Simulation summary

Crystal  Space group  Case  Method  Remark  Result  experiment
monoclinic Ir5Pd  Pm  under 4 GPa pressure  GGA-PBEsol  doubtful: a label or description may not fit the structure that was computed  lattice constant a 2.713 Å; lattice constant b 4.414 Å; lattice constant c 7.161 Å  -
Fe7Ni  Pmmm  -2% biaxial strain in the (100) plane  GGA-PBEsol  -  lattice constant a 2.884 Å; lattice constant b 3.874 Å; lattice constant c 7.762 Å; density 8.608 g/cm³; mean distance to the nearest neighbour 2.408 Å; shortest distance from Ni to its first shell of neighbours 2.415 Å  -
tetragonal cadmium titanate  I4/mcm  -  r²SCAN  -  lattice constant a 5.386 Å; lattice constant c 7.679 Å; density 6.211 g/cm³; mean distance to the nearest neighbour 2.031 Å  CdTiO3 (perovskite, Pnma): density 6.32 g/cm³
monoclinic C8H20AuF6N4P  C2/m  under 2 GPa pressure  HSE06+D3  -  lattice constant a 12.03 Å; lattice constant b 6.755 Å; lattice constant c 8.312 Å; density 2.554 g/cm³; mean distance to the nearest neighbour 1.218 Å; shortest distance from Au to its first shell of neighbours 2.044 Å  C8H20AuF6N4P (C2/m): a = 12.255, b = 7.216, c = 8.599 Å (single crystal, 90 K, single-crystal X-ray diffraction, on the paper's own axes)
Cs2AgCuBr6  I4/mmm  +3% biaxial strain in the (001) plane  r²SCAN  -  lattice constant a 7.726 Å; lattice constant c 11.25 Å; density 4.534 g/cm³; mean distance to the nearest neighbour 2.724 Å; shortest distance from Cs to its first shell of neighbours 3.876 Å; longest distance from Cs to its first shell of neighbours 3.934 Å  -
orthorhombic CdHg2S2Se  Cmc21  under 1.5 GPa pressure  HSE  -  lattice constant a 12.63 Å; lattice constant b 7.289 Å; lattice constant c 6.874 Å; density 6.894 g/cm³; mean distance to the nearest neighbour 2.555 Å; shortest distance from Se to its first shell of neighbours 2.638 Å  -
monoclinic ordered Ge0.5Sn0.5Te0.25S0.25Se0.5  Cm  -  r2SCAN+rVV10  -  lattice constant a 14.44 Å; lattice constant b 4.056 Å; lattice constant c 8.809 Å; density 5.540 g/cm³; mean distance to the nearest neighbour 2.631 Å; β of the conventional cell 125.5 °  -
rhombohedral Ti5VAlC3  R3m  -  GGA-PBEsol  -  lattice constant a 3.004 Å; lattice constant c 48.43 Å; density 4.651 g/cm³; mean distance to the nearest neighbour 2.232 Å; shortest distance from Ti to its first shell of neighbours 2.046 Å; longest distance from Ti to its first shell of neighbours 2.167 Å  -